DFT results

[r²SCAN] Rb2CaThSe4 (space group P2/m) (remark: doubtful): hole mass (harmonic mean over directions) = 1.220 m_e
[GGA-PBEsol] In₂Al₂P₃Sb (space group R3m), lattice fixed to that of Ga₂Al₂P₃Sb (remark: without LO-TO splitting): highest zone-center phonon frequency = 480 cm-1
[rVV10] tetrafluorosilane (space group I4̄3m), P = 8 GPa: lowest optical phonon at the zone centre (negative if imaginary) = 220.9 cm⁻¹
[PBEsol+D3(BJ)] Ca₆S₅Se (space group C2/m), P = 6 GPa: calculated smallest direct gap = 2.770 eV
[r²SCAN] FrK₄Br₅ (space group Immm) (remark: without LO-TO splitting): highest zone-center phonon frequency = 140 cm-1
[BEEF-vdW] Nb₄CN (space group P3̄m1) (remark: without LO-TO splitting): highest zone-center phonon frequency = 608 cm-1
[RPA@r²SCAN] 2H-SiC (space group P63mc), started as wurtzite: energy relative to the P63mc structure = 3.00 meV/atom
[vdW-DF2] half-Heusler ZrPdGe (space group F4̄3m): volume = 21.2 Å³/atom
[AM05] Fr2LuAgBr6 (space group Fm-3m) (remark: doubtful: it includes the strain energy of another functional's geometry): formation energy = -1.55 eV/atom
[HSE] MoRu₇ (space group P6̄m2): calculated band gap = 0.00 eV
[WC] SrTaN₂ (space group R3̄m): density of states within about 0.2 eV of the Fermi level = 0.338 states/eV per atom, mean Fermi velocity = 5.818 10⁵ m/s
[GGA-PBEsol] MnIn (space group P4/mmm): net magnetic moment = 1.39 μB/atom
[HSEsol] K₂SbBr₅ (space group C2): calculated smallest direct gap = 2.490 eV
[GFN1-xTB (tight binding)] Ti3O (space group R-3c) (remark: without LO-TO splitting): highest zone-center phonon frequency = 307 cm-1
[HSE] Ga3AlP3Sb (space group Amm2): volume = 22.4 Å³/atom
[PET-OMAD-S (machine-learned potential)] CdZn₃S₂Se₂ (space group Amm2): formation energy = -0.69 eV/atom
[r²SCAN-L] Ba₂LuFeO₆ (space group Fm3̄m) (remark: not the ground state; doubtful): hole mass (harmonic mean over directions) = 1.810 m_e
[DD-RSH-CAM] α-tin(II) sulfide (space group Pnma), +2% isotropic strain within the (100) plane (remark: doubtful: the result may owe much to the strain of another method's geometry): calculated smallest direct gap = 1.692 eV; vs observed: unstrained SnS (orthorhombic layered, Pnma): smallest direct gap = 1.33 eV (single crystal, 300 K, spectroscopic ellipsometry)
[PBEsol on HSE06 bands+SOC] Ca₂PtSe (space group R3̄m): electron mobility at 300 K (mean over directions) = 299.4 cm²/(V s), electron mobility at 300 K (in the basal plane) = 341.0 cm²/(V s), electron mobility at 300 K (along c) = 216.0 cm²/(V s), hole mobility at 300 K (mean over directions) = 90.04 cm²/(V s), hole mobility at 300 K (in the basal plane) = 57.30 cm²/(V s), hole mobility at 300 K (along c) = 155.5 cm²/(V s)
[r²SCAN] RbAcS₂ (space group P6₃/mmc): volume = 33.1 Å³/atom
[SevenNet-0 (machine-learned potential)] hcp Au (space group P63/mmc), -1% uniaxial strain along [11-20]: lowest optical phonon at the zone centre (negative if imaginary) = 33.77 cm⁻¹
[PET-OMAD-S (machine-learned potential)] In₅Sb₃As₂ (space group C2): bulk modulus = 46 GPa
[SOGGA] Sn₂GeSTe₂ (space group Cm): volume = 26.2 Å³/atom
[PET-MAD-S 1.6 (machine-learned potential)] MgCdZn₂Te₄ (space group I4̄): bulk modulus = 42 GPa